FeGeNi4O8 (space group F-43m) by PBEsol (remark: not the ground state; doubtful: it includes the strain energy of another functional's geometry) -> ΔH_f -1.1 eV/atom
strontium titanium molybdenum oxide Sr2TiMoO6 (space group I4/m), neutral vacant O site (VO) (site 1 of 2), 30-atom host supercell by r2SCAN -> electronic density of states near the Fermi level (within about 0.4 eV) 0.391 states/eV per atom
Ta4Nb2CN5 (space group Pm), neutral vacant N site (VN) (site 3 of 5), 24-atom host supercell by PBE (remark: doubtful: the average over energy may be far from the value at the Fermi level itself, and can even change the other way) -> electronic density of states near the Fermi level (within about 0.4 eV) 0.153 states/eV per atom
In3GaP2As2 (space group R3m), Se substituting for As (next to 3 Ga and 1 In), 1 in 8 by AM05 (remark: doubtful: it includes the strain energy of another functional's geometry) -> energy of substitution 0.1 eV
intermetallic Fe2CoNi (space group Pmmm), (1 1 0) surface plane, 4.0 Å thick film by r2SCAN -> electronic density of states near the Fermi level (within about 0.2 eV) 0.739 states/eV per atom, spin polarization near E_F -65.12 %, maximum atom-resolved spin moment 3.064 Bohr magnetons
intermetallic KBa (space group Pm-3m) by PET-MAD-S 1.6 (machine-learned potential) -> atomic volume 68 A^3/atom
NiAl (nickel monoaluminide), thin film exposing the (110) face, ~12 Å thick, outermost Al replaced by Si by PBE -> workfunction 4.9 eV
RuO2 (space group P42/mnm), (100) surface, 8.9 Å film by PBE -> electronic density of states near the Fermi level (within about 0.2 eV) 0.556 states/eV per atom
BaSrTi2O6 (BST 50/50) (space group R3m), neutral vacant Ti site (VTi) (site 2 of 2), 30-atom host supercell by PBEsol -> average outward breathing displacement of the defect's nearest neighbours 0.203 Å, maximum atomic displacement in the host lattice 0.413 Å
β-tin(IV) nitride, (0001) surface plane, 5.2 Å thick film by HSE06 -> conduction band minimum below the vacuum level 5.5 eV
anatase-type zirconium oxide, (1 0 0) surface plane, 4.0 Å thick film by rigid-ion Morse (force field) -> surface energy γ 1.9 J m-2 [observed: ZrO2 (monoclinic, P21/c): mean surface energy = 1.9 J/m² (surface enthalpy, derived from experimental data)]
β-Si3N4 (space group P63/m), (0001) surface, 7.3 Å film by PBE -> surface energy γ 2.7 J m-2 [observed: Si3N4 (phase not stated): mean surface energy = 1.8 J/m² (clean powder)]
Cs2SiAs2 (space group Ibam), neutral As on the Si site (AsSi), 30-atom host supercell by PBEsol -> cell spin magnetic moment 0.998 Bohr magnetons, maximum atom-resolved spin moment 0.064 Bohr magnetons
phase V anhydrous sodium sulfate, neutral vacant S site (VS), 28-atom host supercell by BLYP -> computed largest E_g near the Fermi energy 2.202 eV, computed gap between the highest occupied and lowest unoccupied levels 1.765 eV
In3Al3SbP2As3 (space group P31m) by r2SCAN -> polycrystalline P-wave velocity 5.015 km s⁻¹, transverse acoustic velocity v_T in polycrystalline form 2.790 km s⁻¹, θ_D from elastic constants 313.7 K
ferroelectric CDP by r2SCAN -> unit-cell edge length a 4.920 Å, unit cell dimension b 6.310 Å, c-axis lattice parameter 7.915 Å, conventional unit-cell parameter β 107.1 degrees [observed: a = 7.904, b = 6.316, c = 4.895 Å (on the paper's own axes)]
indium lead telluride InPbTe2, thin film exposing the (110) face, thickness ≈ 13 Å, indexed as {100} in the underlying cubic cell, Sr substituted for the outermost Pb by PBE -> workfunction 4.0 eV
W3Te2Se4, sheet by Stillinger-Weber (force field) -> mean 2D Young's modulus 109.7 N/m
K3B2Nb3O12 (space group P-62m), neutral Nb on the K site (NbK), 40-atom host supercell by PBE -> average outward breathing displacement of the defect's nearest neighbours -0.152 Å, maximum atomic displacement in the host lattice 0.590 Å
In2SSe2, Pb substituting for In (next to 1 S and 3 Se) in a sheet, 25% Pb by r2SCAN (remark: doubtful) -> workfunction 6.0 eV
intermetallic NiPd, thin film exposing the (110) face, thickness ≈ 8 Å, indexed as {100} in the underlying cubic cell, Au substituted for the outermost Ni by optB88-vdW -> workfunction 5.5 eV
SnSSe (space group P21/m) by PBE+D3(BJ) -> unit-cell edge length a 5.916 Å, unit cell dimension b 3.752 Å, c-axis lattice parameter 6.484 Å, density 5.300 g cm⁻³, mean nearest-neighbor separation 2.629 Å, conventional unit-cell parameter β 90.53 degrees
N-melilite (Y2Si3N4O3), (1 0 0) surface plane, 11.5 Å thick film by LAK -> E_vac − E_VBM 4.7 eV
Pb6S5Se (space group P-3m1) by PBEsol -> isotropic shear modulus μ (Hill approximation) 32.55 GPa, E_VRH 82.43 GPa, elastic stiffness constant C11 100.2 GPa, elastic stiffness constant C12 30.07 GPa, elastic stiffness constant C13 46.05 GPa, elastic stiffness constant C33 84.79 GPa